{"compound": "Ti2AlC MAX phase", "method": "LDA", "remark": "without LO-TO splitting", "top optical phonon [cm⁻¹]": 680}
{"compound": "bixbyite diindium trioxide", "space_group": "Ia-3", "method": "PBEsol", "remark": "without LO-TO splitting", "top optical phonon [cm⁻¹]": 598, "experiment": "highest zone-centre phonon = 636 cm⁻¹ (at 10 K, by Raman spectroscopy, on a single crystal)"}
{"compound": "Ba2SrPbO", "space_group": "P4/mmm", "system": "biaxially strained by +3.6% in the (001) plane", "method": "PET-MAD-S 1.6 (machine-learned potential)", "remark": "without LO-TO splitting", "top optical phonon [cm⁻¹]": 220}
{"compound": "ordered Hg0.5Zn0.5Se", "space_group": "P3m1", "system": "under uniaxial strain of +2% in the [0001] direction, other dimensions fixed", "method": "SevenNet-l3i5 (machine-learned potential)", "remark": "without LO-TO splitting", "top optical phonon [cm⁻¹]": 175}
{"compound": "silver monochloride", "space_group": "F-43m", "system": "uniaxial strain ∥ [110]: +3%", "method": "PBE", "remark": "without LO-TO splitting", "top optical phonon [cm⁻¹]": 127, "experiment": "unstrained AgCl (Fm-3m): highest zone-centre phonon = 105 cm⁻¹ (290 K, far-infrared reflection)"}
{"compound": "Ge6SSe3Te2", "space_group": "Pm", "method": "PET-OMAD-S (machine-learned potential)", "remark": "without LO-TO splitting", "top optical phonon [cm⁻¹]": 221}
{"compound": "ordered W0.5Mo0.5O2", "space_group": "Cm", "method": "PBE+D3(BJ)", "remark": "without LO-TO splitting", "top optical phonon [cm⁻¹]": 710}
{"compound": "ordered Hf0.5Zr0.5Se2", "system": "two-dimensional crystal", "method": "PBE", "remark": "without LO-TO splitting", "top optical phonon [cm⁻¹]": 239}
{"compound": "GeHfO3", "space_group": "Pm-3m", "method": "SevenNet-0 (machine-learned potential)", "remark": "without LO-TO splitting", "top optical phonon [cm⁻¹]": 625}
{"compound": "NaLaHf2O6", "space_group": "Amm2", "method": "PBE", "remark": "without LO-TO splitting", "top optical phonon [cm⁻¹]": 772}
{"compound": "ordered Sn0.1Si0.4Ge0.5", "space_group": "I-4", "method": "PET-MAD-S 1.6 (machine-learned potential)", "remark": "without LO-TO splitting", "top optical phonon [cm⁻¹]": 397}
{"compound": "FeSi-type ruthenium monosilicide", "space_group": "P2_13", "method": "LDA", "remark": "without LO-TO splitting", "top optical phonon [cm⁻¹]": 453}
{"compound": "Al3As2Sb", "space_group": "P3m1", "system": "+1.5% uniaxial strain along [0001]", "method": "PET-MAD-S 1.6 (machine-learned potential)", "remark": "without LO-TO splitting", "top optical phonon [cm⁻¹]": 361}
{"compound": "SrCdZnAs2", "space_group": "P3m1", "system": "biaxially strained by +3% in the (0001) plane", "method": "r²SCAN+D4", "remark": "without LO-TO splitting", "top optical phonon [cm⁻¹]": 178}
{"compound": "ZrAg2", "space_group": "I4/mmm", "method": "PBE", "remark": "without LO-TO splitting", "top optical phonon [cm⁻¹]": 180}
{"compound": "HgAgO", "space_group": "F-43m", "method": "PBE", "remark": "without LO-TO splitting", "top optical phonon [cm⁻¹]": 122}
{"compound": "B20 CoGe", "space_group": "P213", "system": "at 6 GPa", "method": "PBEsol", "remark": "without LO-TO splitting", "top optical phonon [cm⁻¹]": 313}
{"compound": "tantalum monoarsenide", "space_group": "I4_1md", "system": "biaxially strained by -0.5% in the (001) plane", "method": "PBEsol", "remark": "without LO-TO splitting", "top optical phonon [cm⁻¹]": 259, "experiment": "TaAs (I41md): highest zone-centre phonon = 261 cm⁻¹ (at room temperature, by polarised Raman scattering, on a single crystal)"}
{"compound": "ordered InP0.25As0.75", "space_group": "Pmm2", "method": "PBE", "remark": "without LO-TO splitting", "top optical phonon [cm⁻¹]": 288}
{"compound": "Ta3Nb4VN8", "space_group": "Cm", "method": "SevenNet-l3i5 (machine-learned potential)", "remark": "without LO-TO splitting", "top optical phonon [cm⁻¹]": 647}
{"compound": "PbSiAs2", "space_group": "R3m", "system": "biaxially strained by -1.5% in the (0001) plane", "method": "MACE-MPA-0+D3(BJ) (machine-learned potential)", "remark": "without LO-TO splitting", "top optical phonon [cm⁻¹]": 372}
{"compound": "rock-salt hafnium(III) nitride", "space_group": "Fm-3m", "method": "PBE", "remark": "without LO-TO splitting", "top optical phonon [cm⁻¹]": 488}
{"compound": "cubic indium mononitride", "method": "r²SCAN+D4", "remark": "without LO-TO splitting", "top optical phonon [cm⁻¹]": 462, "experiment": "InN (F-43m): highest zone-centre phonon = 457 cm⁻¹ (film, Raman scattering)"}
{"compound": "WMoSe6", "space_group": "P4mm", "method": "PET-MAD-S 1.6 (machine-learned potential)", "remark": "doubtful: it relaxed to a cell whose proportions differ from the given one's by over 8%; without LO-TO splitting", "top optical phonon [cm⁻¹]": 352}